DFT results

At the DFT (PBEsol) level, ZrNbF6 [Fm-3m] shows a volume per atom of 17 Å³/atom.
At the DFT (LDA) level, Pt1 S4 Sn1 [P3̄m1, No. 164] shows a CBM effective mass of 0.39 m_0.
At the DFT (PBE) level, Ni3 Pt1 [C2/m, No. 12] (+1% uniaxial strain along [010]) shows a volume per atom of 12 Å³/atom.
According to mBJ, Nb1 O4 Sc1 [Cmmm, No. 65] (on the lattice of GaNbO4) has a computed min. direct gap of 3.180 eV. Experiment gives unstrained Nb1 O4 Sc1 (monoclinic wolframite-type, P2/c) a band gap of 4.8 eV (powder, UV-vis diffuse reflectance).
According to DFT (PBEsol), body-centered cubic Ti has a calculated density of 4.814 g/cc, a mean nearest-neighbor separation of 2.778 angstrom, a lattice constant a of 3.208 angstrom and a minimum Ti–neighbor distance d_min of 2.778 angstrom. Experimentally, it has a density of 4.35 g/cm³ (β, high-temperature phase, first solid formed on freezing) and a = 3.313 Å (β, bcc).
According to DFT (PBEsol), As3 Co1 Hf3 Ru2 [Amm2, No. 38] (+1.5% biaxial strain in the (001) plane) has a computed E_gap of 0.0 eV.
According to PET-OMat-S (machine-learned potential), Zn4SSe2Te [Ama2] has a G_VRH of 26.53 GPa, a Hill-averaged Young's modulus of 68.33 GPa, a highest zone-center phonon frequency of the computed cell of 265.9 1/cm and an energy relative to the ordered I4̄ structure of 3.477 meV/atom.
At the TASK level, Cl1 Na3 O1 [Pm3̄m, No. 221] (-2% biaxial strain in the (111) plane) shows an orientationally averaged effective hole mass (harmonic average) of 3.182 m_0.
At the EAM (force field) level, Ag shows a G_VRH of 29.82 GPa, a Hill-averaged Young's modulus of 81.67 GPa, a C11 of 124.7 GPa, a C12 of 93.77 GPa, a C44 of 46.22 GPa and a Poisson's ratio (Voigt–Reuss–Hill average) of 0.369. Experimentally, it has a shear modulus of 30.3 GPa (fcc), a Young's modulus of 76 GPa (fcc, 293 K), a C11 of 123 GPa, a C12 of 92 GPa (cubic, single crystal, 298 K, adiabatic), a C44 of 43.7 GPa (single crystal, 293 K, isothermal) and a Poisson's ratio of 0.367 (isotropic).
At the GW (G₀W₀@PBE) level, Al1 Ga1 O6 Sc2 [Cm, No. 8] (at 7.5 GPa) shows a computed E_gap of 5.9 eV.
At the revTPSS level, GaAlPSb [R3m] shows a computed E_gap of 0.0 eV.
At the EAM (force field) level, FeCo2Ni [P4mm] shows a G_VRH of 58.17 GPa, a Hill-averaged Young's modulus of 155.7 GPa, a C11 of 272.8 GPa, a C12 of 65.61 GPa, a C13 of 145.7 GPa and a C33 of 186.5 GPa.
At the DFT (PBE) level, Ir7 Si2 V4 [Pbam, No. 55] shows a magnetic moment of 0.2 μB/atom.
According to PW91, InGaP2 [P3m1] has a heat of formation of -0.3 eV per atom.
According to DFT (PBEsol), Mn1 Ni2 P2 Sc1 [Pmn2₁, No. 31] (+2% biaxial strain in the (001) plane) has a volume per atom of 13 Å³/atom.
At the SCAN level, As1 In2 Sb1 [P3m1, No. 156] (remark: doubtful: it includes the strain energy of another functional's geometry) shows a heat of formation of -0.2 eV per atom.